| compound | space group | system | theory | remark | result | experiment |
|---|---|---|---|---|---|---|
| SrPd2As2 | P4/nmm | - | PET-OMat-S (machine-learned potential) | - | volume per atom 20.5 Å³ per atom | - |
| PbSi4C5 | P3m1, No. 156 | - | DFT-PBEsol | - | enthalpy of formation 0.25 eV per atom | - |
| FeNi3GaAl3 | P4mm, No. 99 | - | WC | - | average DOS within approximately ±0.2 eV of the Fermi level 0.585 states/eV per atom | - |
| PtNi5 | C2/m, No. 12 | - | DFT-PBE | - | DOS(EF) 1.651 states/eV per atom; DOS spin polarization near EF -79.46 %; largest local spin magnetic moment μ_spin 0.734 μB | - |
| Zr3Si3N8 | P-6, No. 174 | - | MACE-MPA-0+D3(BJ) (machine-learned potential) | - | B0 114 GPa | - |
| lead telluride (PbTe) | P63/mmc, No. 194 | - | DFT-PBE | - | volume per atom 36.0 Å³ per atom | PbTe (Fm-3m): volume 33.61 Å³/atom (298 K, diffraction) |
| Mo2GaC MAX phase | P63/mmc | - | DFT-PBEsol | - | enthalpy of formation -0.20 eV per atom | - |
| sodium phosphide (Na3P) | Fm-3m, No. 225 | same cell size and shape as Na3As | PW91 | - | lowest zone-centre optic mode frequency (negative when imaginary) 57.50 cm⁻¹ | - |
| Ba2ZrPbO6 | P4/mmm, No. 123 | (001)-plane biaxial strain: +3% | DFT-PBE | - | average in-plane stress (σxx + σyy)/2 (tensile > 0) 6.993 GPa | - |
| ZB gallium arsenide | - | (001)-plane biaxial strain: +0.75% | rSCAN | - | strain energy per atom 0.948 meV atom⁻¹; average in-plane stress (σxx + σyy)/2 (tensile > 0) 0.914 GPa | - |
| hexagonal diamond silicon | - | - | Stillinger-Weber (force field) | - | volume per atom 20.0 Å³ per atom | Si (Fd-3m): volume 20.02 Å³/atom (298 K, diffraction) |
| Ba2CrOF6 | Cc | - | PBE+U | - | volume per atom 15.7 Å³ per atom | - |
| KNaMg2As2 | P4mm | +3% biaxial strain in the (100) plane | DFT-PBEsol | - | average in-plane stress (σxx + σyy)/2 (tensile > 0) 1.841 GPa | - |
| Fe9PtPdNi | Amm2, No. 38 | (100)-plane biaxial strain: -1.5% | DFT-PBEsol | doubtful | strain energy per atom 2.133 meV atom⁻¹ | - |
| dihafnium nitride (Hf2N) | P42/mnm, No. 136 | (001)-plane biaxial strain: +3.6% | DFT-r2SCAN | - | average DOS within approximately ±0.2 eV of the Fermi level 0.406 states/eV per atom; strain energy per atom 49.75 meV atom⁻¹; average in-plane stress (σxx + σyy)/2 (tensile > 0) 13.38 GPa | - |
| CaTa2Pb2 | P4/nmm, No. 129 | - | revPBE | - | average DOS within approximately ±0.2 eV of the Fermi level 1.369 states/eV per atom | - |
| tetrataenite (NiFe) | - | uniaxial strain ∥ [001]: +2% | DFT-PBEsol | - | computed band-gap energy 0.00 eV | - |
| Na2CdSe2 | Ibam, No. 72 | same cell size and shape as Na2ZnSe2 | DFT-PBEsol | without LO-TO splitting | maximum zone-center phonon frequency (no LO-TO splitting) 231 cm⁻¹ | - |
| lithium orthoplumbate (Li4PbO4) | Cmcm, No. 63 | - | PBE0@PBE | - | computed band-gap energy 3.71 eV | - |
| gallium nitride (GaN) | Fmm2, No. 42 | at 1.5 gigapascals | rVV10 | - | volume per atom 13.7 Å³ per atom | GaN (P63mc) at ambient pressure: volume 11.52 Å³/atom (diffraction) |
| Li2SnMoO6 | R-3, No. 148 | (0001)-plane biaxial strain: -4.5% | PET-OMAD-S (machine-learned potential) | without LO-TO splitting | maximum zone-center phonon frequency (no LO-TO splitting) 848 cm⁻¹ | - |
| Pt4GeSi3 | Pm, No. 6 | uniaxial strain ∥ [010]: +0.5% | DFT-PBEsol | - | longest Pt bond length in the first coordination shell 2.979 Å; average lateral strain -0.197 % | - |
| Li2AgAuPd2O4 | Pmm2, No. 25 | (100)-plane biaxial strain: -1% | DFT-PBE | - | a-axis lattice constant 3.025 Å; lattice constant b 4.398 Å; unit-cell parameter c 19.06 Å; calculated density 7.799 g/cc; average nearest-neighbor distance ⟨dNN⟩ 2.072 Å; minimum first-shell coordination distance d_min of Ag 2.221 Å | - |
| SnCSi2O8 | Cmmm | - | DFT-PBEsol | - | computed direct gap Eg,dir 1.896 eV | - |